Simulation summary

| formula | symmetry | system | theory | cell volume per atom [Å3/atom] | measured |
|---|---|---|---|---|---|
| Al$_8$Zn$_6$Co$_3$Ca$_2$ | R-3m, rhombohedral | - | r2SCAN meta-GGA | 15.2 | - |
| LiCrS2 | P-3m1 | - | DFT (PBEsol) | 14.9 | volume 15.57 Å³/atom (diffraction) |
| CaMnPb | P-62m | - | r2SCAN meta-GGA | 25.5 | - |
| Rb3Mg2HgBi3 | Pmmn | - | r2SCAN+rVV10 | 35.1 | - |
| CoO$_2$H$_2$ | P2$_1$2$_1$2$_1$, orthorhombic | - | r2SCAN meta-GGA | 10.3 | - |
| NaLuRh4B4 | F222 | - | r2SCAN meta-GGA | 13.9 | - |
| CuBC$_4$N$_4$ | P-43m, cubic | - | r2SCAN meta-GGA | 15.6 | - |
| IrYSi | P6$_3$/mmc, hexagonal | - | DFT (PBE) | 19.8 | - |
| KLaCuO$_5$C | P4bm, tetragonal | - | r2SCAN meta-GGA | 13.0 | - |
| cubic perovskite VBaO$_3$ | - | - | r2SCAN meta-GGA | 12.2 | - |
| LiMnO4·3H2O | P63mc | - | r2SCAN+rVV10 | 8.7 | - |
| PdBaP$_2$ | I4/mmm, tetragonal | no spin | r2SCAN meta-GGA | 24.0 | - |